First-principles data

Formula	Symmetry	Case	Functional	Result	experiment
(110)-oriented CoO6Sr2Ta surface	Fm-3m	without spin polarization	r²SCAN	E_surf 1.75 J/m²	-
Bi33GaIn34O	P1	-	r²SCAN	mass per unit volume 8.36 g/cm³; signed distance to the hull of all other phases (positive above) 82 meV atom⁻¹; crystal binding energy relative to isolated atoms 2.41 eV per atom; DOS at the Fermi level 0.23 per eV per atom	-
Hf2MgS6Sr	C2/m	neutral S vacancy, S-rich limit	r²SCAN	formation enthalpy 4.49 eV	-
As3NaSn2	Cmc21	-	r2SCANh	theoretical minimum direct band gap 1.12 eV; mass per unit volume 4.53 g/cm³; signed distance to the hull of all other phases (positive above) 75 meV atom⁻¹	-
ordered CuIn0.5Ga0.5TeSe	C2	-	HSE	theoretical minimum direct band gap 0.98 eV	-
CaGe3O9Th	R-3	-	r²SCAN	G 78 GPa; Young modulus 205 GPa	-
(010)-oriented AlHfTi2 surface	Cmcm	-	r²SCAN	E_surf 2.05 J/m²	-
RaPo	Fm-3m	-	G0W0 from r2SCAN	theoretical G₀W₀ gap 2.85 eV	-
IKMn15Se15	Cm	-	HSE	formation enthalpy -1.03 eV per atom	-
(01-12)-oriented La3Te6Y surface	R3	-	r2SCAN+rVV10	E_surf 0.47 J/m²	-
SnTi3	Fm-3m	-	r²SCAN	bulk modulus B0 116 GPa	-
germanium telluride	R-3m	-	r2SCAN+rVV10	formation enthalpy -0.07 eV per atom	GeTe (R3m): formation enthalpy = -49.6 kJ/mol (at 298 K)
HfPb6Sn2Te13Y2	P-1	-	r2SCAN+rVV10	mass per unit volume 7.01 g/cm³; signed distance to the hull of all other phases (positive above) 42 meV atom⁻¹; crystal binding energy relative to isolated atoms 3.78 eV per atom	-
O3PdSr	Pnma	-	r2SCAN+rVV10	⟨γ⟩_Wulff 1.00 J/m²; dominant facet family's share of the equilibrium crystal shape (ECS) area 54 %; Wulff shape flatness 1.14; elongation of the Wulff polyhedron 2.59; Wulff shape sphericity Ψ 0.82; nanoparticle formation energy (size 5 nm) -1.570 eV per atom	-
NiHf2S4	P-1	-	r²SCAN	G 47 GPa; Young modulus 118 GPa	-
AgGaSe2	P-4m2	-	HSE	theoretical VBM–CBM gap 0.95 eV	AgGaSe2 (I-42d): band gap = 1.7 eV (optical absorption edge)